Task: estimate the SCAN result for W2MoSi6 (C222) (ε = +1.5% along [100], all other strain components zero) (remark: doubtful: the gap is so narrow that the bands may be crossed or inverted).
Answer: calculated direct band gap 0.699 eV

Q: What does HSE give for ordered Ga0.5Al0.5P0.75Sb0.25 (Pm)?
A: The calculated band gap is 1.20 eV.

Q: What does GGA-PBE give for HfSiC2 (R3m)?
A: The lowest zone-center optical phonon frequency (negative if imaginary) is 131.2 1/cm, the average high-frequency dielectric constant is 11.86 and the mean long-wavelength refractive index is 3.443.

Task: estimate the GGA-PBEsol result for V2HfCN2 (P3m1) (remark: doubtful: it includes the strain energy of another functional's geometry).
Answer: enthalpy of formation -1.11 eV/atom

Q: What does GGA-PBE give for MoReS3Se (P3m1)?
A: The density of states within about 0.2 eV of the Fermi energy is 0.561 states/eV per atom, the spin polarisation near the Fermi level is 8.60 % and the maximum local spin moment is 0.235 Bohr magnetons.

Task: estimate the GGA-PBEsol result for TaNb2N3 (Cm) (+0.75% uniaxial strain along [010]).
Answer: longest Ta–X distance (X = first-shell neighbor) 2.220 angstrom and average strain perpendicular to the loading direction -0.176 %

Q: What does r²SCAN give for SnSi5C6 (Cm) (-3.6% biaxial strain in the (001) plane)?
A: The hole effective mass m_h* harmonically averaged over directions is 0.753 m0, the E_strain is 46.59 meV/atom and the mean in-plane stress σ_∥ (positive = tensile) is -19.42 GPa.

Task: estimate the MACE-MPA-0 (machine-learned potential) result for TiBiFe2O6 (R3) (remark: not the ground state).
Answer: bulk modulus 124 GPa

Q: What does GGA-PBEsol give for ordered Ga0.6Al0.4P0.4Sb0.6 (Cm)?
A: The electron effective mass is 0.09 m0.

Task: estimate the GGA-PBE result for Li2AgAl3O6 (C2/m).
Answer: average Ag-site bond length (2 nearest neighbors) 2.391 angstrom

Task: estimate the GGA-PBE result for AuCuNiSn (Pmn21).
Answer: enthalpy of formation -0.06 eV/atom

Task: estimate the GGA-PBEsol result for rutile TiO2 (-1% uniaxial strain parallel to [100]) (remark: without LO-TO splitting).
Answer: highest phonon wavenumber at q = 0 (without LO–TO splitting) 797 1/cm
In the lab, unstrained TiO2 (rutile, P42/mnm) shows a highest zone-centre phonon of 826 cm⁻¹ (single crystal, B2g mode).

Task: estimate the PET-OMat-S (machine-learned potential) result for zinc-blende ZnS (F-43m) (+0.75% biaxial strain in the (110) plane).
Answer: mean atomic volume 20.4 Å^3/atom
Experimentally, unstrained ZnS (F-43m) has a volume of 20.51 Å³/atom (diffraction).

Q: What does PBE+D3 give for ordered Cd0.25Zn0.75Se (P3m1)?
A: The C33 is 112.6 GPa, the C44 is 17.04 GPa, the Voigt-Reuss-Hill Poisson ratio ν_VRH is 0.355, the v_L (polycrystal) is 4.124 km/s, the S-wave velocity of the polycrystalline material is 1.956 km/s and the Debye temperature Θ_D from the average sound velocity is 225.2 K.

Task: estimate the PET-OMat-S (machine-learned potential) result for Sc5YN6 (C2/m).
Answer: mean atomic volume 12.1 Å^3/atom

Q: What does Stillinger-Weber (force field) give for zinc-blende CdTe (at 1 GPa)?
A: The mean atomic volume is 33.3 Å^3/atom.
In experiments on CdTe (F-43m) at ambient pressure, the volume is 34.01 Å³/atom (diffraction).

Q: What does LDA give for demicheleite-(Br) (BiSBr) (Pnma) (+3.6% uniaxial strain parallel to [010])?
A: The electron effective mass is 0.41 m0.

Task: estimate the GGA-PBE result for chalcopyrite AgGaS2 (remark: without LO-TO splitting).
Answer: highest phonon wavenumber at q = 0 (without LO–TO splitting) 344 1/cm
When it is measured, the highest zone-centre phonon is 368 cm⁻¹ (a transverse E mode).

Task: estimate the GW (G0W0@PBEsol) result for PbSiC2 (P3m1) (-3% biaxial strain parallel to (0001)).
Answer: calculated direct band gap 0.853 eV

Task: estimate the PET-OMat-S (machine-learned potential) result for Ti3Si3N8 (Pm).
Answer: mean atomic volume 12.3 Å^3/atom

Q: What does GGA-PBEsol give for ordered MgS0.5Se0.5 (P-4m2) (+1.6% uniaxial strain parallel to [001])?
A: The cell parameter a is 4.071 angstrom, the lattice constant c is 5.875 angstrom, the mass density is 2.723 g/cm^3, the nearest-neighbor distance averaged over all atoms is 2.489 angstrom, the minimum first-shell distance around Se is 2.555 angstrom and the longest Se–X distance (X = first-shell neighbor) is 2.555 angstrom.

Task: estimate the PET-MAD-S 1.6 (machine-learned potential) result for VWN (Cm) (remark: without LO-TO splitting).
Answer: highest phonon wavenumber at q = 0 (without LO–TO splitting) 680 1/cm

Q: What does GGA-PBEsol give for NiAl (P-6m2)?
A: The density of states within about 0.2 eV of the Fermi energy is 0.367 states/eV per atom and the average electron speed at the Fermi level is 6.419 10⁵ m/s.

Task: estimate the PET-MAD-S 1.6 (machine-learned potential) result for Rb2LiBiCl6 (P4/mmm).
Answer: VRH shear modulus G 11.65 GPa, VRH-averaged elastic modulus E 29.70 GPa, C11 61.97 GPa, C12 11.47 GPa, C13 9.83 GPa and C33 26.84 GPa